Simulation summary

According to DFT (r2SCAN), Sr2Ga2O5 (space group Pbca) has a calculated least direct gap of 3.80 eV.
According to hybrid DFT (HSE06), BiSbO4 (space group Pnna) has a calculated least direct gap of 4.33 eV.
At the hybrid DFT (HSE06) level, SrAlSiH (space group P3m1) shows a calculated least direct gap of 1.73 eV.
Experimentally, SrP2 (P21/c) has a smallest direct gap of 1.5 eV (UV-vis spectroscopy) and a band gap of 1.3 eV (UV-vis spectroscopy). According to hybrid DFT (HSE06), SrP2 (space group P2_1/c) has a calculated least direct gap of 1.72 eV, a calculated band gap with spin-orbit coupling of 1.44 eV, a density of 3.39 g/cm³ and an energy above competing phases of 1 meV/atom.